Computed values

## Pb2HfZrO6 in P4mm
DFT (PBEsol) results
cell volume per atom: 14.3 Å^3/atom

## tetragonal barium calcium oxide Ba₄CaO₅ in #139
SevenNet-0+D3(BJ) (machine-learned potential) results
cell volume per atom: 20.1 Å^3/atom

## Mg2Cd4Se3Te3 in P3m1
MACE-MPA-0+D3(BJ) (machine-learned potential) results
cell volume per atom: 31.2 Å^3/atom

## Be2C in Fm-3m, +0.8% biaxial strain in the (110) plane
SevenNet-l3i5 (machine-learned potential) results
cell volume per atom: 6.8 Å^3/atom
measured: unstrained Be2C (Fm-3m): volume 6.77 Å³/atom (diffraction)

## hexagonal GaBS₂ in #187, ε_biax = +1.2% in the (0001) plane
DFT-LDA results
cell volume per atom: 16.8 Å^3/atom

## rhombohedral Ge₃Sn in #160, ε_[112̄0] = +3%, uniaxial
GFN1-xTB (tight binding) results
cell volume per atom: 26.4 Å^3/atom

## tetragonal intermetallic Fe₂Co₃Ni₃ in #99
EAM (force field) results
cell volume per atom: 11.2 Å^3/atom

## AlInN2 in P4/mmm
PET-OMAD-S (machine-learned potential) results
cell volume per atom: 10.7 Å^3/atom

## orthorhombic Hf₂ZrSiO₈ in #25
r2SCAN meta-GGA results
cell volume per atom: 10.7 Å^3/atom

## tetragonal CaTiO₃ in #140
DFT (PBE) results
cell volume per atom: 11.5 Å^3/atom
measured: volume 11.76 Å³/atom (298 K, diffraction)

## trigonal gallium indium arsenide Ga₂InAs₃ in #156
GFN1-xTB (tight binding) results
cell volume per atom: 24.5 Å^3/atom

## rhombohedral yttrium scandium oxide YScO₃ in #167
DFT (PBEsol) results
cell volume per atom: 12.3 Å^3/atom

## trigonal titanium tantalum carbide Ti₃Ta₅C₄ in #156, ε_[0001] = -0.5%, uniaxial
PET-MAD-S 1.6 (machine-learned potential) results
cell volume per atom: 13.3 Å^3/atom

## LiMn3Ni2O8 in Imm2
PBE+U results
cell volume per atom: 10.6 Å^3/atom

## SiGeO4 in Cmmm, -1.5% biaxial strain in the (001) plane
rigid-ion Morse (force field) results
cell volume per atom: 8.7 Å^3/atom

## trigonal strontium barium fluoride SrBa₂F₆ in #164
r2SCAN meta-GGA results
cell volume per atom: 18.6 Å^3/atom

## trigonal Mn₂AsBr in #156
rVV10 results
cell volume per atom: 23.5 Å^3/atom

## orthorhombic SiGe in #51, ε_[001] = -0.8%, uniaxial
Tersoff (force field) results
cell volume per atom: 21.2 Å^3/atom

## tetragonal zinc lead oxide ZnPb₃O₄ in #99, ε_[100] = +1%, uniaxial
PBE+D3(BJ) results
cell volume per atom: 18.4 Å^3/atom

## monoclinic cadmium zinc telluride CdZnTe₂ in #8, ε_biax = +3% in the (001) plane
r2SCAN meta-GGA results
cell volume per atom: 32.7 Å^3/atom

## 3R-ScAgO₂
DFT (PBEsol) results
cell volume per atom: 13.6 Å^3/atom

## TaMo3S5Te3 in Pm, +2.4% uniaxial strain along [100]
r2SCAN+D3(BJ) results
cell volume per atom: 21.1 Å^3/atom

## rhombohedral niobium chromium nitride Nb₄CrN₅ in #166
MACE-MPA-0 (machine-learned potential) results
cell volume per atom: 10.5 Å^3/atom

## hcp Li in P63/mmc
MEAM (force field) results
cell volume per atom: 21.3 Å^3/atom
measured: volume 21.34 Å³/atom (78 K, diffraction)

## tetragonal cesium indium sulfide CsInS₂ in #140
DFT (PBEsol) results
cell volume per atom: 29.2 Å^3/atom

## Ge2Si2C in R3m, -3% biaxial strain in the (0001) plane
MACE-MPA-0 (machine-learned potential) results
cell volume per atom: 16.7 Å^3/atom

## orthorhombic sodium zirconium fluoride Na₃ZrF₈ in #63
SevenNet-l3i5+D3(BJ) (machine-learned potential) results
cell volume per atom: 15.6 Å^3/atom

## Pb5Sn5S6Te4 in Cm, +1.2% biaxial strain in the (100) plane
DFT (PBE) results
cell volume per atom: 30.9 Å^3/atom

## rhombohedral intermetallic La₃Ni₂ in #148
DFT (PBEsol) results
cell volume per atom: 24.0 Å^3/atom

## BaZrTe3 in Pnma
PET-OMAD-S (machine-learned potential) results
cell volume per atom: 32.2 Å^3/atom

## hexagonal GeSb₄Te₇
DFT-LDA results
cell volume per atom: 29.9 Å^3/atom

## monoclinic magnesium manganese oxide MgMn₅O₈ in #5
PBE+U results
cell volume per atom: 11.6 Å^3/atom